At the DFT-HSE06 level, Tl3LaNp2Se6 (C2/m) shows a calculated least direct gap of 2.31 eV. At the DFT-HSE06 level, Na2BaCeSe4 (P2/m) shows a calculated least direct gap of 1.68 eV, a calculated band gap with spin-orbit coupling of 1.44 eV and a calculated least direct gap with spin-orbit coupling of 1.58 eV. At the DFT-HSE06 level, potassium tetracyanopalladate(II) (P21/c) shows a calculated least direct gap of 5.47 eV and a calculated band gap with spin-orbit coupling of 5.43 eV. According to DFT-HSE06, CuMg2V2O8 (P21/c) has a calculated least direct gap of 3.67 eV. According to DFT-HSE06, Cs2ZnCrS4 (Fddd) has a calculated least direct gap of 2.45 eV. According to DFT-HSE06, PbMgI4 (C2/m) has a calculated least direct gap of 3.50 eV, a calculated band gap with spin-orbit coupling of 2.52 eV and a calculated least direct gap with spin-orbit coupling of 2.72 eV. According to DFT-HSE06, Na2CeI6 (R-3) has a calculated least direct gap of 2.05 eV, a calculated band gap with spin-orbit coupling of 1.63 eV and a calculated least direct gap with spin-orbit coupling of 1.80 eV. At the DFT-HSE06 level, RbAg2IrCl6 (R-3) shows a calculated least direct gap of 3.69 eV, a calculated band gap with spin-orbit coupling of 3.61 eV and a calculated least direct gap with spin-orbit coupling of 3.62 eV. According to DFT-HSE06, PtP2S6 (R3) has a calculated least direct gap of 2.22 eV, a calculated band gap with spin-orbit coupling of 2.08 eV and a calculated least direct gap with spin-orbit coupling of 2.19 eV. According to DFT-HSE06, C6H12O2N2 (P-1) has a calculated least direct gap of 6.17 eV and a calculated band gap with spin-orbit coupling of 6.01 eV. At the DFT-HSE06 level, Tl2LaCeSe4 (P2/m) shows a calculated least direct gap of 2.22 eV. According to r2SCAN+rVV10, C20H8Br2O2 (P21/c) has a calculated least direct gap of 1.19 eV. At the DFT-HSE06 level, C13H8ClCuN5O (P21/m) shows a calculated least direct gap of 3.61 eV. According to DFT-HSE06, C11H19N3O6 (P-1) has a calculated least direct gap of 4.68 eV and a calculated band gap with spin-orbit coupling of 4.68 eV. At the DFT-r2SCAN level, Ba2ThP2N6 (R-3m) shows a calculated least direct gap of 2.08 eV and a calculated band gap with spin-orbit coupling of 2.08 eV. At the DFT-HSE06 level, MgZnSe2 (Pna21) shows a calculated least direct gap of 3.13 eV, a calculated band gap with spin-orbit coupling of 2.99 eV and a calculated least direct gap with spin-orbit coupling of 2.99 eV. At the DFT-HSE06 level, RbSiH5 (Ima2) shows a calculated least direct gap of 3.70 eV and a calculated band gap with spin-orbit coupling of 3.32 eV. At the DFT-HSE06 level, Cs2PaTeI5 (I4mm) shows a calculated least direct gap of 2.10 eV, a calculated band gap with spin-orbit coupling of 1.67 eV and a calculated least direct gap with spin-orbit coupling of 1.79 eV. Measurements on CaO (Fm-3m) find a smallest direct gap of 7.08 eV (assigned to Γ though others put the least direct gap at X, at an unstated temperature). Measurements on CaO (rocksalt, Fm-3m) find a band gap of 6.9 eV. According to DFT-HSE06, calcium oxide (P63/mmc) has a calculated least direct gap of 5.47 eV and a calculated band gap with spin-orbit coupling of 5.09 eV. At the GW (G0W0 from r2SCAN) level, La3PdGa5O14 (P321) shows a calculated least direct gap of 4.12 eV, a quasiparticle weight at valence top of 0.75, a quasiparticle weight at conduction bottom of 0.77, a calculated band gap with spin-orbit coupling of 3.99 eV and a calculated least direct gap with spin-orbit coupling of 4.10 eV. At the DFT-HSE06 level, C16H18N2O3 (P21) shows a calculated least direct gap of 4.27 eV and a calculated band gap with spin-orbit coupling of 4.27 eV. At the DFT-HSE06 level, ScGa2Br5 (C2/c) shows a calculated least direct gap of 2.97 eV and a calculated band gap with spin-orbit coupling of 2.89 eV. At the DFT-r2SCAN level, BiPd2F11 (I4/mcm) shows a calculated least direct gap of 1.34 eV and a calculated band gap with spin-orbit coupling of 1.14 eV. At the r2SCAN+rVV10 level, GaUCl6 (C2/m) shows a calculated least direct gap of 1.53 eV and a calculated band gap with spin-orbit coupling of 1.36 eV. According to DFT-HSE06, La5Y11O24 (P1) has a calculated least direct gap of 5.23 eV and a calculated band gap with spin-orbit coupling of 5.07 eV. In experiments on NaCd4P3 (R-3m), the band gap is 1.0 eV (nanostructure, diffuse reflectance). At the DFT-HSE06 level, NaCd4P3 (R-3m) shows a calculated least direct gap of 0.65 eV and a calculated band gap with spin-orbit coupling of 0.63 eV. At the DFT-HSE06 level, Tl2UBr6 (P-1) shows a calculated least direct gap of 3.05 eV. At the DFT-HSE06 level, RbLi2ScSb2 (P-3m1) shows a calculated least direct gap of 1.08 eV, a calculated band gap with spin-orbit coupling of 0.81 eV and a calculated least direct gap with spin-orbit coupling of 0.86 eV. According to DFT-HSE06, ScMnAsO (P4/nmm) has a calculated least direct gap of 1.56 eV. According to DFT-HSE06, CaIrBr6 (C2/m) has a calculated least direct gap of 1.14 eV. According to DFT-HSE06, CmTe2O5Br (I4/mmm) has a calculated least direct gap of 3.65 eV and a calculated band gap with spin-orbit coupling of 3.42 eV. According to DFT-HSE06, Rb3AlSe3 (C2/m) has a calculated least direct gap of 3.32 eV and a calculated band gap with spin-orbit coupling of 3.23 eV.